First-principles data

ZrHf$_3$Se$_8$ in No. 10
functional: hybrid DFT (HSE06)
calculated bandgap: 0.8 eV

MgTaNbO6 in P-421m, neutral Mg-on-Ta antisite, 36-atom cell, from the pure elements
functional: DFT-LDA
remark: doubtful: it includes the strain energy of another functional's geometry
E$_{form}$: 8.7 eV

Ga$_4$GeS$_8$ in No. 12, (110) facet, t$_{film}$ = 7.0 Å
functional: DFT (PBE)
remark: doubtful: the cells may differ in a second way, such as a distortion that only some of them made, so their differences needn't come from the stated change
mean distance to the closest neighbouring atom: 2.249 Å
slab thickness between the outermost nuclei: 6.973 Å
shortest interatomic contact: 2.202 Å

Al in No. 225
functional: DFT (PBE)
density of electronic states g(E) within roughly 0.4 eV on either side of the Fermi level: 0.407 states/eV per atom
direction-averaged Drude plasma frequency: 12.42 eV
direction-averaged ρλ: 5.048 10⁻¹⁶ Ω m²
measured: plasma energy = 15.2 eV (from fit of measured dielectric function to free-electron model, optical), product of resistivity and mean free path = 7.6 10⁻¹⁶ Ω m² (single crystal, by Fuchs' model, residual resistivity against thickness)

PbSb$_2$O$_6$ in No. 162, tin substitutional on antimony (Sn$_{Sb}$), 1 in every 12 substituted
functional: DFT (PBEsol)
substitution energy: 0.8 eV

MoWO$_6$ in No. 4
functional: DFT (PBEsol)
formation enthalpy: -2.1 eV per atom

In$_2$S$_3$ in No. 167, (0001) facet, t$_{film}$ = 11.7 Å
functional: DFT (PBEsol)
ionisation energy: 6.8 eV

Ga$_2$TeSe, two-dimensional structure
functional: DFT (PBE)
remark: doubtful
EA: 4.0 eV